Simulation summary

La2OCl (space group R-3m)
functional: MACE-MPA-0 (machine-learned potential)
lowest optical phonon at the zone centre (negative if imaginary): 83.71 cm⁻¹

Al5P2AsSb2 (space group I-4m2)
functional: DFT (LDA)
volume: 23.6 Å³/atom

YZnAsS (space group R-3m), constrained to the YZnPS lattice
functional: rVV10
lowest optical phonon at the zone centre (negative if imaginary): 37.45 cm⁻¹

LaY2TiO (space group P4/mmm)
functional: hybrid DFT (HSE06)
density of states within about 0.2 eV of the Fermi level: 1.051 states/eV per atom

VMo2 (space group I4/mmm)
functional: DFT (PBEsol)
resistivity from phonons at 300 K (in the basal plane): 4.660 μΩ cm
resistivity from phonons at 300 K (along c): 5.012 μΩ cm
electron-phonon coupling constant λ: 0.265
electrons' mean free path at 300 K: 16.36 nm

VNi2Al (space group Fm-3m)
functional: DFT (r2SCAN)
lattice constant a: 5.748 Å
density: 6.830 g/cm³
mean distance to the nearest neighbour: 2.489 Å
measured: a = 5.8 Å

Sn2Si3C4Ge (space group R3m), at p = 4.5 GPa
functional: HSEsol
density of states within about 0.2 eV of the Fermi level: 0.087 states/eV per atom

NaAgCd4Ga2Se8 (space group Pm)
functional: DFT (PBEsol)
remark: doubtful
mean electronic relative permittivity: 7.500
long-wavelength refractive index (mean over directions): 2.739

InGa3N4 (space group Amm2), +1% (001) biaxial strain
functional: PBEsol on HSE06 bands + spin-orbit coupling
electron mobility at 300 K (mean over directions): 2411 cm²/(V s)
electron mobility at 300 K (in the strained plane, on average): 2414 cm²/(V s)
electron mobility at 300 K (normal to the strained plane): 2406 cm²/(V s)
hole mobility at 300 K (mean over directions): 100.2 cm²/(V s)
hole mobility at 300 K (in the strained plane, on average): 115.3 cm²/(V s)
hole mobility at 300 K (normal to the strained plane): 70.01 cm²/(V s)

KBaSeCl (space group P4/mmm)
functional: DFT (r2SCAN)
volume: 34.5 Å³/atom

Sc2AlIn3Se6 (space group Cm)
functional: DFT (r2SCAN)
remark: doubtful: the cells may differ in a second way, such as a distortion that only some of them made, so their differences needn't come from the stated change
hole mass (harmonic mean over directions): 0.463 m_e
shear modulus (Hill average): 12.81 GPa
Young's modulus (Hill average): 31.62 GPa
highest zone-centre vibration of the computed cell: 311.3 cm⁻¹
energy of mixing from ScInSe2 and AlInSe2 in the R3m structure: 12.01 meV/atom

V2CSn MAX phase
functional: DFT (r2SCAN)
density of states within about 0.2 eV of the Fermi level: 0.677 states/eV per atom